Computed values

MS1 predicts that Sn3Si5 (No. 160) has an energy of formation of 0.2 eV per atom.
HSEsol gives SrCuP (No. 194) (remark: doubtful) a theoretical band gap of 0.5 eV.
DFT-r2SCAN gives Na2MgSiTe4 (No. 82) (remark: doubtful: it relaxed to a cell whose proportions differ from the given one's by over 8%) an energy of formation of -0.7 eV per atom.
DFT-PBEsol predicts that Cr3Rh (No. 221) has a density of states within about 0.2 eV of the Fermi level of 1.383 states/eV per atom and a mean Fermi velocity of 3.946 10⁵ m/s.
DFT (LDA) gives Rb2TeBr4 (No. 139) a lowest optical phonon at the zone centre (negative if imaginary) of 22.12 cm⁻¹.
r2SCAN+SOC gives CdZnSe2 (No. 8) an energy of formation of -0.8 eV per atom.
In experiments on SiO2 (amorphous, fused quartz glass), the thermal conductivity is 1.4 W/(m K). DFT-PBEsol predicts that SiO2 (No. 62) has a mean lattice thermal conductivity at 300 K of 19.32 W/(m K) and a mean lattice thermal conductivity at 300 K with a single isotope of each element of 19.40 W/(m K).
SevenNet-0 (machine-learned potential) gives ZrAg5Ga (P4/mmm) an elastic constant C44 of 23.75 GPa, a Poisson's ratio (Hill average) of 0.410, a longitudinal speed of sound in a polycrystal of 3.545 km/s, a transverse speed of sound in a polycrystal of 1.387 km/s and an elastic Debye temperature of 174.1 K.
DFT-r2SCAN predicts that BTaO4 (No. 141) has an elastic constant C33 of 668.7 GPa, an elastic constant C44 of 169.8 GPa, a Poisson's ratio (Hill average) of 0.260, a longitudinal speed of sound in a polycrystal of 8.139 km/s, a transverse speed of sound in a polycrystal of 4.635 km/s and an elastic Debye temperature of 740.6 K.
DFT-PBEsol gives LiCa2SbO (No. 123) (remark: without LO-TO splitting) a top optical phonon of 317 cm⁻¹.
PET-OMAD-S+D3(BJ) (machine-learned potential) gives NaHgSe (No. 12) a volume of 24 Å³ per atom.
Measurements on unstrained Ga2O3 (corundum, R-3c) find a smallest direct gap of 5.32 eV. MS1 gives alpha-Ga2O3 (+3% (10-10) biaxial strain) a theoretical smallest direct gap of 2.798 eV.
DFT-PBEsol predicts that RbSnInBr4Cl2 (No. 5) has a mean electron mass of 0.92 electron masses.
Measurements on unstrained GaP (F-43m) find a volume of 20.24 Å³/atom (diffraction). PET-MAD-S 1.6 (machine-learned potential) gives 2H-GaP (uniaxial strain ∥ [11-20]: +1.6%) a volume of 20 Å³ per atom.
DFT-PBEsol predicts that Ba4GeP (No. 123) has an elastic constant C33 of 54.88 GPa, an elastic constant C44 of 5.59 GPa, a Poisson's ratio (Hill average) of 0.338, a longitudinal speed of sound in a polycrystal of 2.924 km/s, a transverse speed of sound in a polycrystal of 1.448 km/s and an elastic Debye temperature of 143.7 K.
rVV10 gives LiS8 (No. 2) (at a pressure of 1.5 GPa) a density of states within about 0.2 eV of the Fermi level of 0.264 states/eV per atom.
DFT-r2SCAN gives Lu2RuAgC (No. 123) (using the La2RuAgC cell parameters) a mean distance to the nearest neighbour of 2.514 Å and a mean distance from the Lu site to its 2 nearest neighbours of 2.678 Å.
DFT-PBEsol predicts that TiZn2Si (No. 123) (-2% (001) biaxial strain) has a lowest optical phonon at the zone centre (negative if imaginary) of 160.4 cm⁻¹.
GFN1-xTB (tight binding) predicts that GaAl3P3N (No. 38) has an elastic Debye temperature of 443.9 K.
DFT-r2SCAN predicts that Rb2AuCuSe2 (C2/m) has a hole mass (harmonic mean over directions) of 0.449 m_e.
rVV10 predicts that In2Ga2Te5S (No. 8) has a volume of 32 Å³ per atom.
rigid-ion Morse (force field) gives BaMgO2 (No. 123) (remark: doubtful: the cell and its end members may not have kept one structure) an energy of mixing from MgO and BaO in the Fm-3m structure of 568.8 meV/atom.
DFT-r2SCAN gives Ca6SeTeS4 (No. 5) (remark: doubtful) a mean electron mass of 0.41 electron masses.
MACE-MPA-0 (machine-learned potential) predicts that NiPd3In8 (Pm-3m) has a volume of 22 Å³ per atom.